First-principles data

beta-selenium(IV) chloride | SCAN | calculated band gap 3.20 eV
galenobismutite (PbBi2S4) | r2SCAN meta-GGA (remark: it relaxed far from the starting structure) | unit cell dimension a 12.222 Å | cell length b 4.055 Å | c 14.765 Å; vs measured: a = 11.742, b = 4.081, c = 14.522 Å (diffraction, on the paper's own axes)
dysprosium gallium garnet (DyGG) | PBE0 (remark: 4f levels left out) | calculated band gap 6.01 eV
RbCoF3 (Pm-3m) | optB88-vdW (remark: without LO-TO splitting) | highest Γ-point phonon frequency 367 1/cm; vs measured: highest zone-centre phonon 372.6 cm⁻¹ (infrared reflectivity fit)